First-principles data

crystal & space group & case & functional & remark & result & lab value \\
\hline
Cu$_2$ZnSiSeS$_3$ & #1 & - & r²SCAN+rVV10 & - & density 4.45 g/cm^3; energy above the convex hull of competing phases 4 meV atom⁻¹; cohesive energy 3.95 eV atom⁻¹ & - \\
CaNbO3 & Pnma & - & DFT-r2SCAN & - & phonon-limited resistivity at room temperature along the most conductive direction (r2SCAN, with any spin-orbit correction) 20.37 micro-ohm cm & - \\
Y2Ni2Sn & Immm & (112) surface, no spin & DFT-PBEsol & - & work function 3.7 eV & - \\
In$_4$Se$_3$S(01$\bar{1}$5) surface & #160 & - & r²SCAN+rVV10 & - & surface energy σ 0.5 J/m² & - \\
YAu$_2$Zn$_3$(11$\bar{2}$2) surface & #191 & - & DFT-r2SCAN & - & work function 3.8 eV & - \\
Hf2Zr2C3 & C2/m & - & DFT-r2SCAN & - & formation energy from the elements -0.9 eV atom⁻¹ & - \\
RbScO2 & R-3m & temperature: 300 & Boltzmann equation in the hybrid HSE06 & - & orientationally averaged κ$_{ph}$ at room temperature from the BTE with HSE06 force constants 8.25 W/(m·K); smallest eigenvalue of κ$_{lat}$ (HSE06, phonon BTE, T = 300 K) 5.93 W/(m·K); ratio of κ$_L$ along the most conductive direction to that along the least conductive at room temperature (Boltzmann transport, HSE06) 1.59; mean relative phonon linewidth at room temperature (BTE, HSE06) 2.77 %; relative weight of the Wigner coherence term in κ$_{lat}$ at room temperature (BTE with the HSE06 hybrid functional) 2.24 % & - \\
BaRuGe & #129 & - & DFT-r2SCAN & - & density 6.26 g/cm^3; energy above the convex hull of competing phases 5 meV atom⁻¹; cohesive energy 4.58 eV atom⁻¹; DOS at E$_F$ 0.32 per eV per atom & - \\
Zn$_2$GeSiAs$_4$(110) surface & #82 & - & DFT-r2SCAN & - & surface energy σ 0.7 J/m² & - \\
Cu2CdGeTe4 & I-42m & - & DFT-HSE06 & - & calculated energy band gap 0.8 eV & - \\
La$_6$Fe$_{11}$Al$_3$ & #108 & - & r²SCAN+DMFT at 600 K with a fixed double counting, paramagnetic, from the conductivity under 0.5 eV & - & DMFT plasma frequency from the optical conductivity below 0.5 eV 3.85 eV & - \\
BaCaFeN$_2$ & #12 & - & DFT-r2SCAN & - & rigidity modulus 25 GPa; Young's modulus E 66 GPa & - \\
TlICl$_4$ & #140 & - & DFT-r2SCAN & - & rigidity modulus 5 GPa; Young's modulus E 12 GPa & - \\
orthorhombic BaSi$_2$ & - & - & MPB, on r²SCAN with the gap of HSE06 & the shortest wavelength that was tried & shortest anomalous-dispersion wavelength λ$_{min}$ of a waveguide 1077 nm & - \\
Pb$_2$Sb$_2$S$_5$ & #62 & - & HSE06+D3 & - & formation energy from the elements -0.4 eV atom⁻¹ & - \\
Ni2Ge3O8 & C2/m & temperature: 300 & DFT-HSE06 & without scattering by spins & κ$_{ph}$ at room temperature along the most thermally conductive direction, from the BTE at the HSE06 level 21.53 W/(m·K); isotopically pure mean κ$_L$ at room temperature (HSE06, BTE) 17.52 W/(m·K); aa component of the lattice thermal conductivity tensor at room temperature (phonon Boltzmann equation, DFT-HSE06) 12.69 W/(m·K); lattice thermal conductivity along the b axis at room temperature from the Boltzmann transport equation with HSE06 17.34 W/(m·K); phonon thermal conductivity along c at room temperature from Boltzmann transport calculations with the HSE06 hybrid functional 21.30 W/(m·K) & - \\
Y$_3$RuGe$_2$(102) surface & #62 & - & DFT-PBEsol & - & work function 3.2 eV & - \\
double perovskite barium manganese tungstate & Fm$\bar{3}$m & - & Boltzmann equation in the hybrid HSE06 & - & relative weight of the Wigner coherence term in κ$_{lat}$ at room temperature (BTE with the HSE06 hybrid functional) 8.91 %; mean relative phonon linewidth at room temperature (BTE, HSE06) 2.49 % & - \\
Na$_2$GeO$_3$ & #36 & - & DFT-HSE06 & - & volume 14 Å^3/atom & volume 13.83 Å³/atom (diffraction) \\
chalcopyrite CuGaTe2 & I-42d & temperature: 300, bands: hse06, carriers: electrons, doping: 19 & AMSET without the carriers' screening of phonons (r²SCAN's bands fitted to HSE06's, with spin-orbit coupling) & - & electron mobility at room temperature (AMSET) 1376 cm² V⁻¹ s⁻¹; electron drift mobility along the second-best axis at room temperature from AMSET 1343 cm² V⁻¹ s⁻¹; POP share of the total electron scattering rate at room temperature (pure crystal) 86 %; Fröhlich scattering rate for electrons in the pristine material at room temperature 7.3 per ps; μ$_e$ (n = 10¹⁹ cm⁻³, 300 K, AMSET) 361 cm² V⁻¹ s⁻¹; σ (AMSET, n$_e$ = 10¹⁹ cm⁻³, T = 300 K) 579 S/cm & - \\
Nb$_3$Mo$_5$ & #229 & - & Meep, on r²SCAN & - & contrast of the reticle's dense line/space pattern 90.2 %; mask ΔBF between two pitches 14.1 nm & - \\
Pd$_3$Se$_2$ & #155 & wavelength: 550, thickness: 10 & r²SCAN+rVV10, for the best-conducting or the mean polarisation & above a zero of ε1 at 0.48 eV that is too damped to count & energy of the lowest-lying plasmon mode for the most conducting or the mean polarization 17.05 eV & - \\
Bi$_2$GeTe$_4$ & #166 & - & DFT-HSE06 & - & calculated direct band gap 0.83 eV & band gap 0.23 eV \\
Ca$_4$LaTe$_5$ & #139 & - & DFT-PBEsol & - & volume 31 Å^3/atom & - \\
Fe$_2$Co$_3$Ga & #164 & j: 0.6, double counting: fixed, bands: r2scan, kelvin: 600 & r²SCAN+DMFT at 600 K with J = 0.6 eV and a fixed double counting, paramagnetic, with an assumed rate for phonons & - & paramagnetic ρ$_{DMFT}$(600 K) 122 micro-ohm cm; paramagnetic-state thermoelectric power at 600 K from dynamical mean-field theory -14.5 μV K⁻¹ & - \\
Na$_2$ZrS$_3$ & #12 & - & Boltzmann equation in r²SCAN & - & fraction of the phonon thermal conductivity carried by interband tunneling at room temperature (r2SCAN BTE) 14.00 %; lattice thermal conductivity anisotropy ratio κ$_{max}$/κ$_{min}$ at room temperature (BTE, r2SCAN) 1.66; lattice thermal conductivity along the least conductive direction at room temperature (BTE, r2SCAN) 1.61 W/(m·K); average relative linewidth ⟨Γ/ω⟩ at room temperature from the r2SCAN phonon Boltzmann equation 3.30 %; r2SCAN direction-averaged lattice thermal conductivity κ$_L$ at room temperature 2.2 W/(m·K) & - \\
V4MoMn & P4/mmm & (102) surface & DFT-r2SCAN & - & work function 4.3 eV & - \\
RaTi$_5$O$_{11}$ & #14 & - & r²SCANh & - & clamped-ion dielectric permittivity ε(∞) 5.08 & - \\
Y$_2$CrSbO$_7$ & #74 & - & r²SCAN+U & - & volume 12 Å^3/atom & - \\
Fe$_8$Ir & #148 & - & DFT-r2SCAN & - & maximum on-site magnetic moment 2.86 μB; saturation magnetic polarisation J$_s$ 2.39 T; absolute spin polarisation at the Fermi level 53 %; FM stabilisation energy against the most favourable competing order 252 meV per magnetic atom & - \\
Mg$_2$ZrCu & #139 & - & r²SCAN, with independent particles & - & film extinction coefficient at 193 nm 2.30; n$_{film}$(193 nm) 0.80; film thickness required to reach an optical density of 3 at 193 nm 50 nm & - \\
In2AlN3 & P63mc & - & HSEsol & - & volume 13 Å^3/atom & - \\